Simulation summary

r2SCAN predicts that ZnSiN2 (I-42d) (+1% biaxial strain in the (110) plane) has a static dielectric constant κ of 9.4. PBEsol predicts that monoclinic Th4N4ClF3 (Cm, monoclinic) has a static dielectric constant κ of 14.9. r2SCAN gives trigonal cesium indium telluride (CsInTe) (P3m1, trigonal) a static dielectric constant κ of 10.5. Measurements on unstrained TaLuO4 (M'-type fergusonite, P2/a, P2/c) find a static permittivity of 16.2 (ceramic, 300 K, infrared reflectivity fit). r2SCAN predicts that M-type TaLuO4 (-1.5% strain along the [001] axis, no transverse cell relaxation) has a static dielectric constant κ of 18.5.